DFT results

Compound, Space group, Theory, Result, measured
CsIn3S5, P21/c, HSE06, calculated direct band gap 3.04 eV, -
Na4Sr(CN2)3, Im-3m, HSE06, calculated direct band gap 4.31 eV, -
Ag2Se, I4_132, HSE06, calculated direct band gap 0.57 eV, "Ag2Se (orthorhombic, P212121): band gap 0.15 eV"
monoclinic CdSiO3, -, HSE06, calculated direct band gap 4.49 eV, "band gap 5.1 eV (powder, 10 K, synchrotron UV-VUV luminescence excitation edge)"
Ti2Ta2O9, Pmmn, HSE06, calculated direct band gap 4.92 eV, -
Ti2PoO6, Pbcn, HSE06, calculated direct band gap 4.04 eV; calculated SOC-corrected band gap 3.21 eV; crystallographic density Dx 6.56 g/cm^3; energy relative to competing phases 20 meV per atom, -
Ca5P8, C2/m, HSE06, calculated direct band gap 1.91 eV, -
Bi14O20(SO4), Cm, HSE06, calculated direct band gap 4.08 eV; calculated SOC-corrected band gap 3.66 eV; crystallographic density Dx 8.31 g/cm^3; energy relative to competing phases -18 meV per atom, -